Calculated properties

crystal	symmetry	case	experiment	method	remark	result
Mg2InCr3S8	R-3m	Cl_S (next to 3 Cr and 1 Mg), 1 out of 16	-	DFT (PBEsol)	not the ground state; doubtful: the moment doesn't fit the electron count, so bands are partly filled on this k-mesh	computed widest band gap in the vicinity of the Fermi level 0.412 eV; computed E_gap (HOMO-LUMO) 0.000 eV
MgCd5STe5	P3m1	Bi_S, 1 out of 4	-	r2SCAN meta-GGA	-	computed widest band gap in the vicinity of the Fermi level 0.593 eV; computed E_gap (HOMO-LUMO) 0.232 eV
ordered Ga0.75Al0.25Sb	P-4m2	In_Ga (site 1 of 2), 1 out of 12	-	DD-RSH-CAM	-	computed widest band gap in the vicinity of the Fermi level 0.859 eV; computed E_gap (HOMO-LUMO) 0.859 eV
ordered AlAs0.2Sb0.8	I-4	-	-	DFT (PBEsol)	-	computed widest band gap in the vicinity of the Fermi level 1.146 eV; computed E_gap (HOMO-LUMO) 1.146 eV
LiInSi2O6	C2/c	Al substituting for Si, 1 in 8	-	HSE06 hybrid DFT	-	computed widest band gap in the vicinity of the Fermi level 4.457 eV; computed E_gap (HOMO-LUMO) 0.858 eV; net spin magnetization integrated over the cell 1 μ_B; max. atomic spin moment ms 0.642 μ_B
Sr2ZnNSb	P21/m	-	-	HSE06 hybrid DFT	-	computed widest band gap in the vicinity of the Fermi level 1.036 eV; computed E_gap (HOMO-LUMO) 1.036 eV
CuZn3InS5	P1	-	-	SCAN0	-	computed widest band gap in the vicinity of the Fermi level 3.110 eV; computed E_gap (HOMO-LUMO) 3.110 eV
Ru8Al15Sb	C2	-	-	HSE06 hybrid DFT	doubtful: the moment doesn't fit the electron count, so bands are partly filled on this k-mesh	computed widest band gap in the vicinity of the Fermi level 0.264 eV; computed E_gap (HOMO-LUMO) 0.000 eV; max. atomic spin moment ms 0.279 μ_B
Cu2ZnGeS2Se2	Fmm2	-	Cu2ZnGeS2Se2 (alloy, I-4): band gap 1.69 eV (film, external quantum efficiency edge)	HSE06 hybrid DFT	-	computed widest band gap in the vicinity of the Fermi level 1.164 eV; computed E_gap (HOMO-LUMO) 1.164 eV
chalcopyrite CdSiAs2	I-42d	Au_Cd, 1 out of 10	undoped CdSiAs2 (I-42d): band gap 1.55 eV	r²SCANh	doubtful: the run may have ended in a false, metastable or unconverged electronic or spin state	computed widest band gap in the vicinity of the Fermi level 0.978 eV; computed E_gap (HOMO-LUMO) 0.000 eV; net spin magnetization integrated over the cell 0.250 μ_B; max. atomic spin moment ms 0.042 μ_B
Sb12P2Se14Te7	R3	distant dopant pair	-	HSEsol+SOC	-	computed widest band gap in the vicinity of the Fermi level 0.445 eV; computed E_gap (HOMO-LUMO) 0.445 eV
Ga3Al5P5As3	Cm	Cd_Ga (site 3 of 3), 1 out of 6	-	DFT-LDA	-	computed widest band gap in the vicinity of the Fermi level 0.896 eV; computed E_gap (HOMO-LUMO) 0.000 eV
vysotskite (PdS)	-	Sb_Pd (site 2 of 3), 1 out of 16	PdS (P42/m): band gap 1.6 eV (approximate, n-type)	HSE06 hybrid DFT	-	computed widest band gap in the vicinity of the Fermi level 0.255 eV; computed E_gap (HOMO-LUMO) 0.000 eV
cubic BaSnO3	Pm-3m	-	band gap 2.99 eV (cubic perovskite, single crystal, 300 K, optical absorption)	DD-r²SCANH	-	computed widest band gap in the vicinity of the Fermi level 3.568 eV; computed E_gap (HOMO-LUMO) 3.568 eV
OsClBr3	Cc	Fe_Os, 1 out of 6	-	HISS	-	computed widest band gap in the vicinity of the Fermi level 0.849 eV; computed E_gap (HOMO-LUMO) 0.849 eV; net spin magnetization integrated over the cell 16 μ_B; max. atomic spin moment ms 4.058 μ_B
KTaO3	Pm-3m	Ir substituting for Ta, 1 in 7	KTaO3 (Pm-3m): band gap 3.6 eV (n-type)	r2SCAN meta-GGA	-	computed widest band gap in the vicinity of the Fermi level 1.986 eV; computed E_gap (HOMO-LUMO) 0.000 eV